Simulation summary

OsFrF₆ [R3̄, no. 148] / r2SCAN+rVV10 (remark: doubtful) / electron effective mass m*: 5.65 mₑ
GaHg₂CuTe₄ [I4̄, no. 82] / GAM / E_form: -0.14 eV per atom
PdTe [R-3m] / r2SCAN+SOC / N(E) within ~0.2 eV of EF: 0.495 states/eV per atom / average electron speed at the Fermi level: 7.665 10⁵ m/s
IrFeLaSi₂ [I4̄m2, no. 119] / DFT (PBEsol) (remark: without LO-TO splitting) / highest Γ-point phonon frequency: 418 cm⁻¹
Y₂MgO₄ [Fd3̄m, no. 227] / MACE-MPA-0 (machine-learned potential) / E_form: -3.30 eV per atom
K₄Rb₄SeS₃ [Pm, no. 6] / HSE06 hybrid DFT / highest zone-center phonon frequency of the computed cell: 190.3 cm⁻¹ / E_mix (ref. RbKS and RbKSe, both Pnma): 1.995 meV atom⁻¹
SiC [Imm2, no. 44] / r2SCAN meta-GGA (remark: without LO-TO splitting) / highest Γ-point phonon frequency: 909 cm⁻¹; vs experiment: SiC (3-layer polytype, F-43m): highest zone-centre phonon = 795 cm⁻¹ (Raman)
Zn₂SeTe [R3̄m, no. 166] / DFT (PBEsol) / lowest optical-branch frequency at the BZ center (negative for an imaginary mode): 31.37 cm⁻¹
WAlLaO₆ [P312, no. 149] / DFT (PBEsol) / electron effective mass m*: 1.17 mₑ
Al₅Ni₄Cu [P4/mmm, no. 123] / DFT (PBEsol) / C33: 214.3 GPa / C44: 126.5 GPa / Poisson's ratio (Voigt–Reuss–Hill average): 0.304
Cu₂Rh [Immm, no. 71] / DFT (PBEsol) / calculated density: 10.43 g/cm3 / avg. NN distance rNN: 2.568 angstrom / a-axis lattice constant: 2.585 angstrom / b: 3.618 angstrom / unit-cell edge length c: 7.833 angstrom / average distance from the Rh site to its 12 nearest neighbors: 2.588 angstrom
Ag2B [P63/mmc] / PET-OMat-S (machine-learned potential) / B0: 98 GPa
TaB2 [I41/amd] / DFT (PBEsol) / E_form: -0.70 eV per atom; vs experiment: TaB2 (P6/mmm): formation enthalpy = -51.7 kcal/mol (298 K)
NbLaMg₂O₆ [I4/m, no. 87] / DFT (PBEsol) (remark: without LO-TO splitting) / highest Γ-point phonon frequency: 860 cm⁻¹
GaAuY [P6₃/mmc, no. 194] / HSE06 hybrid DFT / average volume per atom: 20.9 Å³/atom
InCa₂CsCl₆ [R3, no. 146] / r2SCAN meta-GGA (remark: without LO-TO splitting) / highest Γ-point phonon frequency: 267 cm⁻¹
K₃CsH₄ [I4/mmm, no. 139] / r2SCAN+D3(BJ) / E_form: -0.29 eV per atom
Cd₂RaSb₂ [P3̄m1, no. 164] / DFT (PBEsol) (remark: without LO-TO splitting) / highest Γ-point phonon frequency: 136 cm⁻¹
Pd₃LiCa₈ [P422, no. 89] / MACE-MPA-0 (machine-learned potential) / G_VRH: 14.08 GPa / Hill-averaged Young's modulus: 36.21 GPa / C11: 51.20 GPa / C12: 19.98 GPa / C13: 17.87 GPa / C33: 41.73 GPa
WTa₂C₂Si [I4mm, no. 107] / MACE-MPA-0 (machine-learned potential) / lowest optical-branch frequency at the BZ center (negative for an imaginary mode): 66.00 cm⁻¹
Au2MgSiS4 [Pmn21] / PET-MAD-S 1.6 (machine-learned potential) (remark: without LO-TO splitting) / highest Γ-point phonon frequency: 517 cm⁻¹
Ca₂H₂O₂ClBr [P3m1, no. 156] / HSE06 hybrid DFT / average volume per atom: 16.9 Å³/atom
K2TeO4 [I4/mmm] / DFT (PBEsol) (remark: doubtful: two programs disagree under PBEsol) / computed minimum vertical band gap: 1.777 eV
CdZn5S5Se [P3m1] / Stillinger-Weber (force field) / average volume per atom: 21.1 Å³/atom
GaInFeMn [Pmmm, no. 47], -1% (010) biaxial strain / SevenNet-l3i5 (machine-learned potential) (remark: doubtful: it relaxed to a cell whose proportions differ from the given one's by over 8%; without LO-TO splitting) / highest Γ-point phonon frequency: 234 cm⁻¹
Y2SSe2 [Immm] / mTASK / orientationally averaged effective hole mass (harmonic average): 0.540 mₑ
YScN₂ [P3̄m1, no. 164] / r2SCAN meta-GGA / electron effective mass m*: 0.22 mₑ
tetragonal SiS2 [I-42d] / GLLB-SC / computed minimum vertical band gap: 5.425 eV
AgGaGeSe4 [I-4] / SG4 / electron effective mass m*: 0.14 mₑ
Sc₂Mg₂N₂SO [I4/mmm, no. 139] / OFR2 / electron effective mass m*: 0.29 mₑ
In4Al2P3Sb3 [P3m1] / DFT (PBEsol) / lowest optical-branch frequency at the BZ center (negative for an imaginary mode): 26.13 cm⁻¹
AlGaTe₃ [Cmc2₁, no. 36] / rVV10 / orientationally averaged effective hole mass (harmonic average): 0.468 mₑ / G_VRH: 12.53 GPa / Hill-averaged Young's modulus: 33.09 GPa / highest zone-center phonon frequency of the computed cell: 261.8 cm⁻¹ / Poisson's ratio (Voigt–Reuss–Hill average): 0.321